Calculated properties

When cubic cesium hexafluorosilicate (Cs₂SiF₆) (Fm3̄m, No. 225) (external pressure of 10 GPa) is calculated with PBE, the average volume per atom is 15.5 Å3/atom. In experiments on Cs2SiF6 (Fm-3m) at ambient pressure, the volume is 19.52 Å³/atom (diffraction).

When a freestanding sheet of antimony trisulfide (Sb₂S₃) (+2% in-plane uniaxial strain perpendicular to the shortest lattice vector) is calculated with LDA, the electron band mass is 0.21 m_e.

When tetragonal Ba₂PbSnO₆ (P4/mmm, No. 123) (uniaxial strain ε = +1.5% along [100]) is calculated with MACE-MPA-0 (machine-learned potential), the average volume per atom is 15.7 Å3/atom.

When rhombohedral BaLa₂TiO₆ (R32, No. 155) (external pressure of 4 GPa) is calculated with LDA, the calculated bandgap is 2.10 eV.

We ran rSCAN on B1 lanthanum monosulfide (external pressure of 1.5 GPa) and found that its density of states N(E) averaged over approximately EF ± 0.2 eV is 0.535 states/eV per atom and its average vF is 7.463 10⁵ m/s.

When In3PSb2 (I4/mmm) (at 1 GPa) is calculated with PBE, the average volume per atom is 26.1 Å3/atom.

When orthorhombic Mg₃Cd₂Zn₃Te₈ (Cmm2, No. 35) is calculated with GLLB-SC, the electron band mass is 0.15 m_e.

When cubic MgZnSc₄O₈ (F4̄3m, No. 216) (uniaxial strain ε = -2.4% along [001]) is calculated with rev-vdW-DF2, the calculated Eg^dir is 3.511 eV.

We ran PBE on orthorhombic Zn₅SSe₃Te (Imm2, No. 44) (remark: doubtful) and found that its orientationally averaged electronic relative permittivity εr,∞ is 7.484 and its static refractive index n(0) averaged over directions is 2.736.

When hexagonal HfWN₂ (P6̄m2, No. 187) is calculated with LDA (remark: doubtful: it includes the strain energy of another functional's geometry), the formation energy per atom is -1.25 eV per atom.

We ran HSE03 on cubic perovskite cesium magnesium fluoride and found that its calculated bandgap is 8.76 eV.

When Ti (Fm-3m) (-0.8% uniaxial strain along [110]) is calculated with PBEsol, the calculated bandgap is 0.00 eV. In the lab, unstrained Ti (P63/mmc) shows a band gap of 0 eV (a metal, no gap).

We ran PBEsol on tetragonal VPd₃ (I4/mmm, No. 139) (remark: doubtful: it includes the strain energy of another functional's geometry) and found that its formation energy per atom is -0.24 eV per atom.

When TaNb3Si3Ge (Pm) is calculated with r2SCAN, the density of states N(E) averaged over approximately EF ± 0.2 eV is 0.359 states/eV per atom.

When tetragonal Sr₂CrGe₂O₈ (P4bm, No. 100) is calculated with r2SCAN, the magnetic moment per atom is 0.15 μ_B/atom.

When B2 LuHg is calculated with MACE-MPA-0 (machine-learned potential), the polycrystalline P-wave velocity is 2.936 km s⁻¹, the transverse elastic wave velocity in the polycrystal is 1.525 km s⁻¹ and the Debye characteristic temperature from elastic data is 175.5 K.

We ran PET-OMat-S (machine-learned potential) on orthorhombic sodium ferrate (Na₂FeO₄) (Cmcm, No. 63) (-2.4% equibiaxial strain in (001)) and found that its strain energy per atom is 3.668 meV per atom and its mean in-plane stress σ∥ (positive = tensile) is -1.846 GPa.

When Ge11Si (Cm) is calculated with GFN1-xTB (tight binding), the average volume per atom is 24.2 Å3/atom.

When hexagonal silicon carbide (SiC) (P6₃/mmc, No. 194) (uniaxial strain ε = +2% along [112̄0]) is calculated with r2SCAN, the density of states N(E) averaged over approximately EF ± 0.2 eV is 0.100 states/eV per atom.

We ran rigid-ion Morse (force field) on MgZnO2 (Pmn21) (-2% biaxial strain in the (001) plane) and found that its strain energy per atom is 4.945 meV per atom and its mean in-plane stress σ∥ (positive = tensile) is -3.499 GPa.

We ran GW (G₀W₀@PBE) on cubic strontium titanate (+4.5% equibiaxial strain in (001)) and found that its calculated bandgap is 3.00 eV. When unstrained SrTiO3 (cubic perovskite, Pm-3m) is measured, the band gap is 3.2 eV.

We ran PBE on rhombohedral TiNbN₂ (R3̄m, No. 166) and found that its average volume per atom is 10.2 Å3/atom.

We ran PBEsol on cubic KNaVF₆ (F4̄3m, No. 216) (+2% biaxial strain in (001), no Poisson relaxation) and found that its average nearest-neighbor distance ⟨dNN⟩ is 2.023 Å, its smallest first-neighbour distance of sodium is 2.259 Å and its longest Na–neighbour distance in the first coordination sphere is 2.334 Å.

We ran LDA on NiPt (R-3m) (+2% biaxial strain in the (0001) plane) and found that its density of states N(E) averaged over approximately EF ± 0.2 eV is 1.683 states/eV per atom, its average vF is 2.966 10⁵ m/s, its spin polarization P close to the Fermi level is -64.42 % and its maximum local spin moment is 0.768 Bohr magnetons. In the lab, unstrained Ni0.5Pt0.5 (alloy, Fm-3m) shows an ordered moment of 0.28 μB (for Ni, magnetic diffuse neutron scattering).

We ran PET-OMat-S (machine-learned potential) on monoclinic Fe₃Ni₃C₂ (C2, No. 5) (remark: without LO-TO splitting) and found that its highest phonon wavenumber at q = 0 (without LO–TO splitting) is 635 cm^-1.

We ran PBEsol on orthorhombic CuAlSSe (Pmm2, No. 25) (remark: doubtful) and found that its static εr is 9.6.

When rhombohedral ferrous chloride (FeCl₂) (R3̄m, No. 166) (-0.75% equibiaxial strain in (0001)) is calculated with vdW-DF2, the average volume per atom is 22.7 Å3/atom. In the lab, unstrained FeCl2 (R-3m) shows a volume of 21.91 Å³/atom (diffraction).

We ran r2SCAN on Zr2N2O (Pnma) (remark: doubtful: it includes the strain energy of another functional's geometry) and found that its formation energy per atom is -2.36 eV per atom.

We ran r2SCAN on cubic BaTaO₃ (Pm3̄m, No. 221) and found that its density of states N(E) averaged over approximately EF ± 0.2 eV is 0.230 states/eV per atom.

We ran optB88-vdW on rock-salt ZrN (Fm-3m) and found that its density of states N(E) averaged over approximately EF ± 0.2 eV is 0.339 states/eV per atom, its average vF is 10.09 10⁵ m/s, its G_VRH is 146.7 GPa, its Young's modulus E in the Hill approximation is 369.0 GPa, its C11 is 534.2 GPa and its C12 is 113.2 GPa. Experiment gives it a shear modulus of 153 GPa (rock salt, average shear modulus), a Young's modulus of 510 GPa (fcc), a C11 of 471 GPa (rock salt) and a C12 of 88 GPa (rock salt).

When γ-indium monoselenide (R3m, No. 160) (external pressure of 4.5 GPa) is calculated with GW (G₀W₀@PBE), the calculated Eg^dir is 1.236 eV. Measurements on InSe (rhombohedral, R3m) at ambient pressure find a smallest direct gap of 1.35 eV.

When α-quartz SiO2 (P3221) (+2% biaxial strain in the (0001) plane, other dimensions held) is calculated with PBE0@PBE, the calculated Eg^dir is 8.472 eV. Experiment gives unstrained SiO2 (P42/mnm) an optical gap of 8.75 eV (single crystal, 290 K, optical absorption threshold).